Calculated properties

HfZrO3Te in Pmm2, No. 25
functional: GW (G0W0@PBE)
calculated smallest direct gap: 1.979 eV

InGa2PAs2 in Imm2
functional: HSE06@PBE
calculated smallest direct gap: 0.910 eV

Na6O2BrI in P4/mmm, No. 123, +0.5% biaxial strain in the (100) plane
functional: PBE
calculated smallest direct gap: 1.903 eV

α-cristobalite SiO2 in P41212
functional: PBE0
calculated smallest direct gap: 8.086 eV
expt.: SiO2 (P42/mnm): optical gap = 8.75 eV (single crystal, 290 K, optical absorption threshold)

tetragonal BaTiO3 in P4mm, No. 99, -2.4% uniaxial strain along [110]
functional: GW (G0W0@PBE)
calculated smallest direct gap: 3.792 eV
expt.: unstrained BaTiO3 (tetragonal, P4mm): smallest direct gap = 3.05 eV (single crystal, 298 K, from k^2 extrapolation, optical absorption edge)

In2SeS in Pmn2_1, No. 31
functional: HSE06@PBE
calculated smallest direct gap: 1.930 eV

In3Al2B3N8 in Pmm2, No. 25
functional: PBE+D3(BJ)
remark: doubtful: the gap is so narrow that the bands may be crossed or inverted
calculated smallest direct gap: 0.090 eV

Na3As-type Rb3Sb
functional: WC
remark: doubtful: the gap is so narrow that the bands may be crossed or inverted
calculated smallest direct gap: 0.221 eV
expt.: Rb3Sb (β, Fm-3m): band gap = 1.0 eV

HfSn3S7Se in Pm, No. 6, +2% uniaxial strain along [100]
functional: B3LYP
remark: doubtful: the step to a band edge, which was taken from another method's bands, may not hold here
calculated smallest direct gap: 1.560 eV

Ba3Hf2SnO9 in P4/mmm, at 4 GPa
functional: PBE
calculated smallest direct gap: 2.939 eV

GeO2 in C222_1, No. 20, +2% biaxial strain in the (001) plane
functional: HSE06@PBE
calculated smallest direct gap: 5.301 eV
expt.: unstrained GeO2 (rutile, P42/mnm): band gap = 4.6 eV (single crystal, spectroscopic ellipsometry)

tin nitride Sn3N4 in P31c, No. 159
functional: HSE06@PBE
calculated smallest direct gap: 1.461 eV
expt.: Sn3N4 (γ, spinel, Fd-3m): band gap = 1.55 eV

SnHfSiO6 in P2, No. 3
functional: WC
calculated smallest direct gap: 3.400 eV

tungsten selenide WSe2, two-dimensional (2D) nanosheet
functional: LDA
calculated smallest direct gap: 1.754 eV

barium zirconium titanium oxide Ba2ZrTiO6 in Fm-3m, No. 225, on the lattice of Pb2ZrTiO6
functional: rSCAN
calculated smallest direct gap: 2.901 eV

Hg2Cd2SeSTe2 in Pmm2, No. 25
functional: B3LYP
calculated smallest direct gap: 0.952 eV

cubic K3Sb
functional: HSEsol
calculated smallest direct gap: 1.464 eV
expt.: band gap = 1.4 eV (cubic, p-type photocathode)

HfSSe in P3m1, No. 156
functional: HSEsol
calculated smallest direct gap: 2.362 eV

rubidium potassium titanium chloride RbKTiCl6 in F-43m, No. 216, +1% uniaxial strain along [001]
functional: PBEsol
calculated smallest direct gap: 2.075 eV

BaGeBr4 in P4/nmm, No. 129
functional: rev-vdW-DF2
calculated smallest direct gap: 2.428 eV

magnesium zinc oxide MgZnO2 in P3m1, No. 156, +2% biaxial strain in the (10-10) plane
functional: GW (G0W0@PBE)
calculated smallest direct gap: 3.221 eV
expt.: MgZnO2 (alloy, P63mc): band gap = 4.5 eV (film)

WSTe in Pm, No. 6
functional: GW (G0W0@PBE)
calculated smallest direct gap: 1.184 eV

wurtzite AlSb
functional: PBEsol
calculated smallest direct gap: 0.956 eV
expt.: AlSb (cubic): smallest direct gap = 2.3 eV (4.2 K, at the Γ point)

hafnium titanium selenide HfTiSe4 in Pc, No. 7
functional: HSE03
calculated smallest direct gap: 0.959 eV